HISS predicts that PtNO<sub>2</sub>F<sub>6</sub> (Cmmm, orthorhombic) (at 2 GPa) has a largest atomic spin magnetic moment of 0.552 μ_B.
mTASK predicts that MoCl<sub>3</sub> (R-3c, rhombohedral) has a largest atomic spin magnetic moment of 2.630 μ_B.
hybrid DFT (HSE06) gives VSe (P63/mmc) (+1% uniaxial strain along [0001]) (remark: not the ground state) a largest atomic spin magnetic moment of 2.740 μ_B, a strain energy per atom of 0.739 meV per atom and a σ (uniaxial, tension positive) of 1.217 GPa.
r2SCAN+rVV10 gives FeC2N2S2 (C2/m) (-1.5% uniaxial strain along [100]) (remark: not the ground state) a largest atomic spin magnetic moment of 3.384 μ_B, a strain energy per atom of 1.483 meV per atom and a σ (uniaxial, tension positive) of -1.873 GPa. In the lab, unstrained FeC2N2S2 (C2/m) shows an ordered moment of 4.95 μB (for Fe, 10 K, neutron powder diffraction).
r2SCAN+D3(BJ)-ATM gives Cs<sub>2</sub>KMoF<sub>6</sub> (Fm-3m, cubic) a largest atomic spin magnetic moment of 1.968 μ_B.
PBEsol+U gives Gd<sub>2</sub>Si<sub>2</sub>O<sub>7</sub> (C2/m, monoclinic) a largest atomic spin magnetic moment of 6.847 μ_B.
MVS gives Ca<sub>5</sub>VO<sub>6</sub> (C2/m, monoclinic) ([010] axis strained uniaxially by -2%) (remark: not the ground state) a largest atomic spin magnetic moment of 2.594 μ_B.
SOGGA predicts that Sc<sub>2</sub>V<sub>2</sub>O<sub>7</sub> (C2/m, monoclinic) has a largest atomic spin magnetic moment of 0.959 μ_B.
HSE12 gives ZnMn<sub>4</sub>S<sub>2</sub>Te<sub>3</sub> (R3m, rhombohedral) (constrained to the ZnCd<sub>4</sub>S<sub>2</sub>Te<sub>3</sub> lattice) a largest atomic spin magnetic moment of 4.733 μ_B.
PBEsol+SOC predicts that Cs2MoOCl5 (I4mm) has a largest atomic spin magnetic moment of 0.804 μ_B and a largest absolute orbital contribution to an atom's magnetic moment of 0.034 μ_B.
DD-RSH-CAM predicts that NiSiO<sub>3</sub> (R-3, rhombohedral) ([0001] axis strained uniaxially by -2.25%) has a largest atomic spin magnetic moment of 1.837 μ_B.
DFT (r2SCAN) gives MoGaO3 (P21/m) (remark: not the ground state) a largest atomic spin magnetic moment of 1.968 μ_B.